Calculations on mobile holes (h⁺) in Ca₃Mg₂Cu₂As₄ (P-3m1, #164) with HSE06 with spin–orbit coupling yield a Seebeck coefficient at 600 K (doping 1e+18 per cm³) of 479 μV/K, a Seebeck coefficient at 600 K (doping 1e+19 per cm³) of 287 μV/K and a Seebeck coefficient at 600 K (doping 1e+20 per cm³) of 122 μV/K.

With r²SCAN+rVV10, we obtain for MgCdSeS (R3m, #160) a mean phonon frequency (Mg) of 243 cm-1, a mean phonon frequency (Cd) of 104 cm-1, a mean phonon frequency (Se) of 152 cm-1 and a mean phonon frequency (S) of 230 cm-1.

With r²SCAN with spin–orbit coupling, we obtain for mobile holes (h⁺) in Y₁₁Nb₃O₂₄ (P1, #1) (remark: The holes are so heavy that they may hop rather than move in bands, which the calculation assumes) a Seebeck coefficient at 600 K (doping 1e+18 per cm³) of 781 μV/K, a Seebeck coefficient at 600 K (doping 1e+19 per cm³) of 582 μV/K, a Seebeck coefficient at 600 K (doping 1e+20 per cm³) of 384 μV/K and a Seebeck coefficient at 600 K (doping 1e+21 per cm³) of 182 μV/K.

Calculations on mobile holes (h⁺) in stannite-type Cu₂CdSiTe₄ with r²SCAN with spin–orbit coupling (remark: The undoped crystal's own electrons and holes change the coefficient by 10 μV/K or more up to 10¹⁸ per cm³ at 600 K and up to 10¹⁹ at 900 K, and the second set's often at heavier doping and lower temperature too. Those values hang on the gap, and on giving electrons and holes the same relaxation time. r2SCAN usually makes a gap too narrow. HSE06 gives these bands a gap of 1.10 eV) yield a highest power factor over relaxation time (with a coefficient of at least 100 microvolt per K, 600 K) of 17 ×10¹⁰ W/(m K² s).

With r²SCAN+rVV10, we obtain for ordered AgI₀.₇₅Br₀.₂₅ (I-42m, #121) an isochoric specific heat at 298 K of 0.220 J/(g K).

With r²SCAN+rVV10, we obtain for TaNiS₅ (Cmcm, #63) (remark: without LO-TO splitting) a top optical phonon of 366 cm⁻¹.

Calculations on Ba2CaAl2As4 (C2/m) (at 600 K) with r²SCAN+rVV10 yield a lattice thermal conductivity within one 100 nm grain (a) of 0.84 W/(m K), a lattice thermal conductivity within one 100 nm grain (b) of 1.8 W/(m K) and a lattice thermal conductivity within one 100 nm grain (c) of 0.75 W/(m K).

Calculations on Pr₂NiO₄ (P4₂/ncm, #138) with r²SCAN+U yield a vibrational free energy (50 K) of 53 meV/atom, a vibrational free energy (100 K) of 51 meV/atom, a vibrational free energy (200 K) of 40 meV/atom, a vibrational free energy (298 K) of 19 meV/atom, a vibrational free energy (600 K) of -82 meV/atom and a vibrational free energy (1000 K) of -273 meV/atom.

Calculations on electrons in Cu2CdGeSe2S2 (C2) with r²SCAN with spin–orbit coupling (remark: The undoped crystal's own electrons and holes change the coefficient by 10 μV/K or more up to 10¹⁸ per cm³ at 600 K and up to 10¹⁹ at 900 K, and the second set's often at heavier doping and lower temperature too. Those values hang on the gap, and on giving electrons and holes the same relaxation time. r2SCAN usually makes a gap too narrow. HSE06 gives these bands a gap of 1.18 eV) yield a highest power factor over relaxation time (with a coefficient of at least 100 microvolt per K, 300 K) of 1.1 ×10¹⁰ W/(m K² s), a highest power factor over relaxation time (with a coefficient of at least 100 microvolt per K, 600 K) of 3.2 ×10¹⁰ W/(m K² s) and a highest power factor over relaxation time (with a coefficient of at least 100 microvolt per K, 900 K) of 15 ×10¹⁰ W/(m K² s).

In the lab, LiYbF4 (I41/a) shows a volume of 11.63 Å³/atom (diffraction). With r2SCAN, we obtain for scheelite-type lithium ytterbium fluoride a volume of 12 Å³ per atom.

Calculations on triple perovskite barium cobalt tantalate (at 300 K) with r²SCAN+U yield a median free path (heat carriers) of 21 nm, a median speed (heat carriers) of 2.7 km/s and a median lifetime (heat carriers) of 8.3 ps.

With HSE06 with spin–orbit coupling, we obtain for n-type carriers in osmium disilicide (OsSi₂) (C2/m, #12) a Seebeck coefficient at 300 K (doping 1e+18 per cm³) of -304 μV/K, a Seebeck coefficient at 300 K (doping 1e+19 per cm³) of -308 μV/K, a Seebeck coefficient at 300 K (doping 1e+20 per cm³) of -131 μV/K and a Seebeck coefficient at 300 K (doping 1e+21 per cm³) of -32 μV/K.